According to PET-OMat-S (machine-learned potential), TiPbO<sub>3</sub> in R3c has a volume of 13.0 Å3/atom. Experiment gives TiPbO3 (P4mm) a volume of 12.63 Å³/atom (diffraction). According to rev-vdW-DF2, Te<sub>2</sub>Se in P-3m1 (remark: doubtful) has a DOS within ~0.2 eV of E<sub>F</sub> of 0.363 states/eV per atom.